| Formula | Space group | Case | experiment | Method | Remark | Result |
|---|---|---|---|---|---|---|
| K4HgP2(11-20) | R-3m, #166 | 14.0 Å thick film | - | PBEsol | - | surface energy σ 0.31 J/m² |
| Sc2In2AlN5(010) | Imm2, #44 | 4.6 Å thick film | - | AM05 | - | electron affinity χ 2.66 eV |
| W2HfTiO8 | Pmmm, #47 | - | - | PET-MAD-S 1.6 (machine-learned potential) | - | Debye temperature from elastic constants 483.8 K |
| GaAlP2 | P3m1 | (11-20) surface, 11.5 Å film | - | LDA | - | ionization potential 5.72 eV |
| Cd2Zn3S3Te2 | R3m, #160 | neutral missing tellurium atom (VTe) (site 2 of 2), 30-atom supercell, elemental reference states | - | PBEsol | - | ΔEf 2.88 eV |
| Bi2Sb2S3Te3 | - | hafnium replacing antimony (HfSb) (site 1 of 2) in a sheet, substituted fraction x = 1/4 | - | HSE06 | doubtful | workfunction 4.48 eV |
| eitelite Na2MgC2O6 | - | - | - | r2SCAN | doubtful: it includes the strain energy of another functional's geometry | formation enthalpy -2.04 eV atom⁻¹ |
| InGaS3(11-20) | R3c, #161 | 6.4 Å thick film | bulk InGaS3 (P61): band gap 2.73 eV (imaging spectroscopic ellipsometry) | HSE06@PBE | - | calculated bandgap energy 2.04 eV |